Computed values

Task: estimate the SevenNet-0 (machine-learned potential) result for ZrTi5O3 (P31m, trigonal).
Answer: minimum optical phonon frequency ω_min at the Γ point (imaginary modes negative) 132.2 1/cm

Task: estimate the rVV10 result for tungsten hexachloride (R-3, rhombohedral) (at p = 4 GPa) (remark: without LO-TO splitting).
Answer: ω_max(Γ) 406 1/cm
In experiments on WCl6 (R-3) at ambient pressure, the highest zone-centre phonon is 409 cm⁻¹ (powder, 295 K, FT-Raman).

Task: estimate the HSE result for Hf4N2AsSb (P-6m2, hexagonal).
Answer: computed VBM–CBM gap 0.0 eV

Task: estimate the PET-OMAD-S (machine-learned potential) result for Y2HfP3 (P-3m1) (remark: without LO-TO splitting).
Answer: ω_max(Γ) 341 1/cm

Q: What does r2SCAN+SOC give for ordered Cd0.75Zn0.25Pt (I4/mmm, tetragonal)?
A: The volume per atom is 16 Å3/atom.

Task: estimate the HLE17 result for ordered Mg0.25Cd0.25Zn0.5O (P-42m, tetragonal).
Answer: hole eff. mass (directional harmonic avg.) 0.967 m_0

Task: estimate the r²SCAN result for AgInSiS4 (I-4, tetragonal).
Answer: volume per atom 23 Å3/atom

Task: estimate the GGA-PBEsol result for Ti2AuB2 (Cmmm, orthorhombic).
Answer: computed VBM–CBM gap 0.0 eV